Calculated properties

In3PTe3 (#31)
functional: r2SCAN
elastic shear modulus: 17 GPa
modulus of elasticity in tension: 43 GPa

NVZr (#129)
functional: the RPA on formation and cohesion (on r2SCAN's orbitals)
remark: from hcp Zr
formation energy E_f at the RPA level: -1.28 eV per atom

F6Li2Tc (#162)
functional: r2SCAN+rVV10
density: 4.07 g/cm³
signed distance to the hull of all other phases (positive above): -85 meV per atom
E_coh per atom: 4.56 eV per atom

dicesium tetramolybdate (Cs2Mo4O13) (#2)
functional: HSE06
calculated min. direct gap: 4.61 eV

Sr2NiUO6 (P21/c)
functional: r2SCAN+U
volumetric swelling on lithium uptake: 20.9 %
average open-circuit voltage (OCV) for Li insertion: 1.19 V
E_hull of the Li-filled phase (that phase excluded from the hull): 149 meV per atom
number of Li atoms inserted per formula unit: 2
mean lithium binding energy at interstitial sites: 1.19 eV

stannous selenide (SnSe) (#62)
functional: HSE06+D3
calculated band gap: 0.82 eV
measured: band gap = 0.9 eV (orthorhombic GeS type)

RbS4Sc3 (#194)
functional: r2SCAN
mean atomic volume: 20.8 Å³ per atom

GeSSe (#14)
functional: r2SCAN+rVV10
density: 3.90 g/cm³
signed distance to the hull of all other phases (positive above): 17 meV per atom
E_coh per atom: 3.61 eV per atom
measured: GeSSe (β): density = 3.6 g/cm³ (phase obtained by shock compression)